DFT results

BCl3 in P63/m, at 2 GPa by vdW-DF3-opt2 → calculated electronic band gap 4.06 eV
Ba2AlTaO6 in Fm-3m, #225, pressure: 15 GPa by GW (G₀W₀@PBEsol) → calculated electronic band gap 5.41 eV
Ba2InO3F in P4/nmm, #129, (001) in-plane biaxial strain of +2% by hybrid DFT (HSE06) → calculated electronic band gap 3.59 eV; vs measured: unstrained Ba2InO3F (P4/nmm): band gap 4.28 eV (powder, diffuse reflectance)
CaAl2Se4 in I422, #97 by HLE17 → calculated electronic band gap 3.26 eV
ordered In0.25Al0.75P in Amm2, #38, fixed InAl3As4 cell by hybrid DFT (HSE06) → calculated electronic band gap 2.27 eV
Mg2HgZn2S5 in R3m, #160 by hybrid DFT (HSE06) → calculated electronic band gap 2.12 eV
GaPd2Cu in Fm-3m, #225 by hybrid DFT (HSE06) → calculated electronic band gap 0.00 eV
VRuAgZn in F-43m, #216, fixed VRuRhZn cell by hybrid DFT (HSE06) → calculated electronic band gap 0.00 eV
wurtzite-derived Zn2SbN3 by M08-HX → calculated electronic band gap 4.55 eV; vs measured: Zn2SbN3 (alloy, P63mc): band gap 1.55 eV (film, 4.25 K, near-band-edge photoluminescence)
SnSi7 in Pmm2, on the lattice of GeSi7 by hybrid DFT (HSE06) → calculated electronic band gap 0.72 eV
rock-salt InP in Fm-3m, #225 by vdW-DF-C09 → calculated electronic band gap 0.00 eV; vs measured: InP (phase not stated): band gap 1.35 eV (direct, approximate)
orthorhombic BaSi2 by CAM-B3LYP → calculated electronic band gap 4.16 eV; vs measured: band gap 1.3 eV
TaRu2Ag in I-4m2, #119 by hybrid DFT (HSE06) → calculated electronic band gap 0.00 eV
ordered GaAs0.875Sb0.125 in P-4m2, #115 by r2SCANh → calculated electronic band gap 1.16 eV
Ga7NSb6 in I-4m2, on the lattice of Ga7NAs6 by TM → calculated electronic band gap 0.00 eV
chalcopyrite ZnSnAs2 in I-42d, +0.5% biaxial strain in the (001) plane by DFT-PBEsol → calculated electronic band gap 0.00 eV; vs measured: unstrained ZnSnAs2 (I-42d): band gap 0.73 eV